r2SCAN predicts that ScPt3Zn2 (P-3m1, No. 164) has a n(Sc 3d) per atom summed over filled states of 1.9, an occupied Sc 3d band center relative to the Fermi level of -3.35 eV, a n(Pt 5d) per atom summed over filled states of 9.2, an occupied Pt 5d band center relative to the Fermi level of -3.54 eV, a n(Zn 3d) per atom summed over filled states of 10 and an occupied Zn 3d band center relative to the Fermi level of -7.46 eV.
r2SCAN predicts that SrPt2Ga (R-3m) has a volume of 19 Å3/atom.
r2SCAN predicts that FeNi14Sb (P4/mmm) has a density of states at the Fermi level with spin-orbit coupling of 1.19 per eV per atom.
r²SCAN+rVV10 shifted to the HSE06 gap gives γ-zinc chloride a photon energy at which the direct absorption coefficient reaches 1 μm⁻¹ of 5.43 eV, a calculated offset of the absorption onset above the band gap of 0.03 eV, a photon energy at which the direct absorption coefficient reaches 10 μm⁻¹ of 6.33 eV, a direct absorption coefficient at 589 nm of 0.00 per μm and a limiting efficiency of a 0.5-micrometre-thick solar cell based on the direct absorption spectrum of 0.0 %.
r2SCAN predicts that Mg7Zn2Ga2 (C2/m, No. 12) has a V_zz(Zn) of -1.04 ×10²¹ V/m², an asymmetry parameter η of the Zn EFG tensor of 0.92, a Zn quadrupolar coupling constant C_Q (absolute value) of 3.08 MHz, a Zn NQR frequency ν_NQR (highest line) of 0.824 MHz, a V_zz(Ga) of 4.43 ×10²¹ V/m² and an asymmetry parameter η of the Ga EFG tensor of 0.41.
HSE06 predicts that FeGeMoO6 (P42nm, No. 102) has a highest Fe on-site moment magnitude within atom-centered spheres of 4.03 Bohr magnetons and a highest Mo on-site moment magnitude within atom-centered spheres of 0.53 Bohr magnetons.
HSE06 gives RbNaCd2Sb2 (P-3m1, No. 164) a calculated energy gap of 0.4 eV.
r²SCAN+rVV10 gives Nb5Te8 (C2/m, No. 12) a saturation magnetic polarisation J_s of 0.057 T and a P(E_F) of 39 %.
r²SCAN+U predicts that Cr3Ta8O24 (Imm2) has a saturation magnetic polarisation J_s of 0.29 T and a P(E_F) of 68 %.
HSE06 predicts that cubic double perovskite Sr2MnWO6 (Fm-3m) has a highest Mn on-site moment magnitude within atom-centered spheres of 4.17 Bohr magnetons. In the lab, Sr2MnWO6 (P21/c) shows an ordered moment of 4.54 μB (for Mn, 2.4 K, neutron powder diffraction).
r²SCAN+rVV10 predicts that La8SnBi5 (I-4) has a density of states at the Fermi level with spin-orbit coupling of 0.63 per eV per atom.
HSE06 gives BaCeAlS4 (P21/m, No. 11) a calculated minimum vertical gap between the valence and conduction bands of 2.87 eV.